Calculated properties

EAM (force field) gives NiCuAl (P3m1) (remark: doubtful: it relaxed to a cell whose proportions differ from the given one's by over 8%) an atomic volume of 13.1 Å³/atom. DFT (PBEsol) gives AsLaO₄ (I4₁/amd, no. 141) an atomic volume of 15.1 Å³/atom. In experiments on AsO4P (Pnma), the volume is 12.71 Å³/atom (diffraction). SevenNet-l3i5+D3(BJ) (machine-learned potential) gives AsO₄P (Pnma, no. 62) an atomic volume of 12.6 Å³/atom. rigid-ion Morse (force field) gives O₆Sr₂TiZr (I4/m, no. 87) an atomic volume of 13.1 Å³/atom. SevenNet-l3i5 (machine-learned potential) gives TiNiGe (Pnma) an atomic volume of 14.0 Å³/atom. In experiments on CuO2Pr (R-3m), the volume is 17.34 Å³/atom (diffraction). MACE-MPA-0 (machine-learned potential) predicts that CuO₂Pr (R3̄m, no. 166) has an atomic volume of 17.9 Å³/atom. As measured, NaSb (P21/c) has a volume of 29.80 Å³/atom (diffraction). SevenNet-0 (machine-learned potential) gives NaSb (P2₁/c, no. 14) an atomic volume of 30.6 Å³/atom. r2SCAN meta-GGA predicts that As₃Ga₃InP (Pm, no. 6) has an atomic volume of 23.4 Å³/atom. DFT-LDA gives ordered MoS₁.₅Se₀.₅ (C2/m, no. 12) an atomic volume of 17.7 Å³/atom. DFT (PBE) gives Al₃Cu₂InNi₂ (I4mm, no. 107) an atomic volume of 13.7 Å³/atom. PET-OMat-S (machine-learned potential) predicts that MoSiC2 (R3m) has an atomic volume of 11.6 Å³/atom. DFT-LDA predicts that HfTi2Fe (P4/mmm) has an atomic volume of 15.0 Å³/atom. PET-OMat-S+D3(BJ) (machine-learned potential) gives BrIS₂Sb₂ (Pmn2₁, no. 31) an atomic volume of 27.5 Å³/atom. PET-MAD-S 1.6 (machine-learned potential) gives Ba4BiSb (I4mm) an atomic volume of 43.7 Å³/atom. DFT-LDA predicts that InSe (R3m, no. 160) has an atomic volume of 27.7 Å³/atom. MACE-MPA-0 (machine-learned potential) predicts that ordered Hf₀.₇₅Ti₀.₂₅O₂ (I4̄2m, no. 121) has an atomic volume of 11.1 Å³/atom.